Simulation summary

[rVV10] VS2H (space group R3m, #160), constrained to the TaS2H lattice: average electron effective mass = 1.56 m_0
[HSE06+D3] OsCl4 (space group Cmmm, #65): lattice parameter a = 8.071 Å, b lattice parameter = 8.720 Å, lattice parameter c = 3.585 Å, crystal density = 4.370 g cm⁻³, mean distance to the closest neighbouring atom = 2.301 Å, d_min(Cl–first shell) = 2.252 Å; vs experiment: a = 7.929, b = 8.326, c = 3.56 Å (experimental cell quoted from Inorg. Chem. 16, on the paper's own axes); OsCl4 (cubic, P4332): density 4.38 g/cm³
[DFT-PBEsol] K2BaIrO4 (space group I-4m2, #119), ε_biax = -2% in the (001) plane: V/N = 17 Å³/atom
[PET-OMat-S+D3(BJ) (machine-learned potential)] K2Li2HfS4 (space group C2/m, #12), [010]–[001] shear strain: +2.25%: elastic strain energy = 0.548 meV/atom, shearing stress = 0.378 GPa
[DFT-r2SCAN] Zr2Ti2Hg (space group Cmmm, #65): V/N = 20 Å³/atom
[DFT-r2SCAN] Pt3Cu2 (space group R-3m), at 5 GPa: DOS within ~0.2 eV of EF = 0.743 states/eV per atom
[DFT-r2SCAN] Ru2CoNiSi4 (space group Cmmm), +1% biaxial strain in the (010) plane: longest Ni bond length in the first coordination shell = 2.482 Å, relative change in the (010) interplanar spacing = -1.336 %
[r²SCAN+rVV10] Sn2CdO2I2 (space group C2/m, #12): average Sn-site bond length (3 nearest neighbors) = 2.246 Å
[DFT-PBEsol] La2YBiTe2 (space group Imm2): DOS within ~0.2 eV of EF = 0.551 states/eV per atom, Voigt–Reuss–Hill shear modulus = 28.33 GPa, isotropic Young's modulus in the Voigt–Reuss–Hill (VRH) scheme = 73.56 GPa, Poisson's ratio from the Hill-averaged bulk and shear moduli = 0.298, longitudinal wave velocity of the polycrystalline aggregate = 3.700 km/s, polycrystalline shear wave velocity = 1.985 km/s
[DFT-r2SCAN] Ba3SrAu2O (space group Cmmm): DOS within ~0.4 eV of EF = 0.688 states/eV per atom
[DFT-PBEsol] Co3Ni (space group R-3m, #166), ε_biax = -3% in the (0001) plane: computed band-gap energy = 0.0 eV
[optPBE-vdW] Co2Pt5Ni5 (space group C2/m): computed band-gap energy = 0.0 eV